compound & case & theory & V/N [Å3/atom] & experiment \\
\hline
zinc-blende niobium(III) nitride & at p = 1.5 GPa & vdW-DF2 & 14 & NbN (Fm-3m) at ambient pressure: volume 10.57 Å³/atom (diffraction) \\